{"formula": "ZrCd", "sg": "P4/nmm", "xc": "MACE-MPA-0 (machine-learned potential)", "volume per atom [Å³ per atom]": 22.3}
{"formula": "Mo3WS3Te5", "sg": "Pm, monoclinic", "case": "external pressure of 4 GPa", "xc": "vdW-DF", "volume per atom [Å³ per atom]": 23.3}
{"formula": "Ga2B3As5", "sg": "R3m, rhombohedral", "xc": "optB88-vdW", "volume per atom [Å³ per atom]": 17.9}
{"formula": "NiMo6S8", "sg": "R-3, rhombohedral", "xc": "PBEsol", "volume per atom [Å³ per atom]": 17.0}
{"formula": "Ni2Pt5CoFe2", "sg": "P4mm, tetragonal", "case": "(100) in-plane biaxial strain of +1%", "xc": "PBE", "volume per atom [Å³ per atom]": 13.8}
{"formula": "ilmenite-type manganese metastannate", "lab value": "volume 12.02 Å³/atom (diffraction)", "xc": "PBEsol", "volume per atom [Å³ per atom]": 12.0}
{"formula": "Co9MoTa2", "sg": "R3m, rhombohedral", "case": "(0001) in-plane biaxial strain of -0.8%", "xc": "LDA", "volume per atom [Å³ per atom]": 11.0}
{"formula": "Ti2Cr2AgCuS8", "sg": "Imm2, orthorhombic", "case": "ε_[100] = +1%, uniaxial", "xc": "r2SCAN", "volume per atom [Å³ per atom]": 18.4}